Calculated properties

- Al4SiO8 (P-1, no. 2): r2SCAN meta-GGA (remark: the crystal is unstable) energy liberated by reaction with solid H2O 0.91 eV per molecule
- full-Heusler GaVRu2: linear response in r2SCAN EPC constant λ 0.10
- VMgCsF6 (Imma, no. 74): Boltzmann equation in r2SCAN+U coherence fraction κ_C/κ_L at room temperature (r2SCAN+U, BTE) 31.15 %, average frequency-normalised phonon broadening at room temperature at the r2SCAN+U level 4.7 %
- Sc8As4Se3 (20-1) surface (C2/m, no. 12): r2SCAN meta-GGA surface energy σ 0.68 J m-2
- TbFeSi (P4/nmm): r2SCAN+DMFT at 600 K with a fixed double counting, paramagnetic, from the conductivity under 0.5 eV DMFT plasma frequency from the optical conductivity below 0.5 eV 3.52 eV
- InFe3Si2 (P6/mmm, no. 191): r2SCAN meta-GGA formation energy from the elements -0.10 eV per atom
- Ge2VO6 (P4_2/mnm, no. 136), element: V: harmonic phonons in HSE06 (with PBEsol+U's Born charges) HSE06 rms displacement of V along one axis at 0 K 0.0352 Å, HSE06 rms displacement of V along one axis at 298 K 0.053 Å
- AlS (R-3m, no. 166): G0W0@r2SCAN calculated G0W0+SOC direct band gap 3.81 eV, calculated E_g,dir − E_g (G0W0+SOC) 1.26 eV
- ordered CdSn0.5Ge0.5P2 (I-4, no. 82): AMSET without the carriers' screening of phonons (r2SCAN's bands fitted to HSE06's, with spin-orbit coupling) μ_p at room temperature from AMSET 251 cm² V⁻¹ s⁻¹, peak thermoelectric power factor (PF) for holes calculated with AMSET at room temperature 17.4 μW/(cm K²), S (AMSET, p = 10¹⁹ cm⁻³, T = 300 K) 243 μV K⁻¹, p-type zT_max at room temperature for an assumed κ_lat 0.30, AMSET-calculated p-type mobility at room temperature along the axis with the second-highest mobility 195 cm² V⁻¹ s⁻¹, inverse hole lifetime due to polar phonons in the impurity-free crystal at room temperature 15.1 per ps
- CoZr2Si2 (C2/m, no. 12): r2SCAN meta-GGA highest magnetic moment on any atom 0.92 μ_B, saturation magnetization 0.00 T, magnitude of the spin polarization at the Fermi level 0.00 %, energy advantage of parallel spin alignment over the best alternative arrangement -11 meV per magnetic atom
- MgZn4O5 (P3m1): r2SCAN, of the electrons alone, at long wavelengths linear birefringence 0.012, refractive index 1.988
- V3Cu5TlO13 (P-1, no. 2): r2SCAN+U shear modulus 35 GPa, tensile modulus 94 GPa
- Fe2AlO5B (Pbam, no. 55): Boltzmann equation in the hybrid HSE06 (remark: without scattering by spins) max-to-min anisotropy ratio of the phonon thermal conductivity at room temperature from HSE06 BTE calculations 2.32, smallest principal value of the HSE06 BTE lattice thermal conductivity tensor at room temperature 4.88 W m⁻¹ K⁻¹, Tr(κ_ph)/3 at room temperature at the HSE06 level 7.07 W m⁻¹ K⁻¹
- Fe2ZnCu6Ge3S12 (116) surface (I-4, no. 82): r2SCAN meta-GGA (remark: may be polar) surface energy σ 0.54 J m-2
- ordered HgSn0.5Si0.5P2 (I-4, no. 82): r2SCANh calculated bandgap energy 1.29 eV
- ordered PbSe0.5S0.5 (R-3m, no. 166): perturbation theory (r2SCAN) electronic dielectric constant supplied to AMSET 15.9
- InLa3Te6 (Cmc2_1, no. 36): r2SCAN+rVV10 ρ 5.88 g/cm3, signed distance to the hull of all other phases (positive above) 40 meV atom⁻¹, cohesive energy E_c 4.52 eV per atom
- In3ScS6 (R3, no. 146): HSE06 hybrid DFT formation energy from the elements -1.00 eV per atom
- HgC2N2 (001) surface (I-42d, no. 122): r2SCAN+rVV10 surface energy σ 0.18 J m-2
- V4CuLi3O12 (C2, no. 5): r2SCAN+rVV10 shear modulus 15 GPa, tensile modulus 39 GPa
- PdAg2O2 (Immm, no. 71): r2SCAN meta-GGA formation energy from the elements -0.32 eV per atom
- Ti3ON3 (I-43m): r2SCAN meta-GGA electrical resistivity of a square nanowire 8 nm wide at room temperature (r2SCAN, with any SOC correction) 181.3 μΩ·cm, Drude relaxation time at room temperature (r2SCAN, with any spin-orbit correction) 8.2 fs, electron-phonon resistivity at 77 K in the Ziman approximation 11.60 μΩ·cm, plasma energy ħω_p calculated with r2SCAN, including any SOC shift 2.07 eV, d ln ρ_e-ph/dT at room temperature (r2SCAN, SOC-corrected where applicable) 0.451 % per K, resistivity anisotropy ρ_max/ρ_min (r2SCAN, with any spin-orbit correction) 1.00
- SnSrGeO5 (P-1, no. 2): r2SCAN meta-GGA cell volume per atom 13.6 Å^3/atom
- Sc2BeSi3 (Fmmm): r2SCAN meta-GGA B_0 108 GPa
- W4Gd2O15 (P2_1/c, no. 14): Boltzmann equation in r2SCAN+U coherence fraction κ_C/κ_L at room temperature (r2SCAN+U, BTE) 37.58 %, average frequency-normalised phonon broadening at room temperature at the r2SCAN+U level 4.6 %
- ilmenite TiCdO3: r2SCAN+rVV10 r2SCAN Boltzmann-transport lattice thermal conductivity κ_l along the best-conducting direction at room temperature 7.16 W m⁻¹ K⁻¹
- Cs(H2SeO3)(HSeO3) (P1): r2SCAN+rVV10 cell volume per atom 13.6 Å^3/atom
- Ga4GeSb2Se (I-4): r2SCAN meta-GGA magnetic moment 0.00 μ_B/atom
- Mo2ScRbO8 (0001) surface (P-3m1, no. 164): r2SCAN+rVV10 (remark: may be polar) surface energy σ 0.82 J m-2
- Pd4Y3 (R-3, no. 148): r2SCAN meta-GGA formation energy from the elements -0.94 eV per atom [observed: formation enthalpy = -649.6 kJ/mol, or -0.9618 eV/atom (powder, direct synthesis calorimetry at 1473 K)]
- LBO (LiB3O5): r2SCANh optical dielectric constant 2.52, frequency of the lowest Γ-point optical mode 115 cm⁻¹, maximum phonon frequency ω_max at Γ (with NAC) 1587 cm⁻¹
- Ni2Hf3Si3 (130) surface (Cmcm, no. 63), spin polarisation off: r2SCAN meta-GGA workfunction 4.32 eV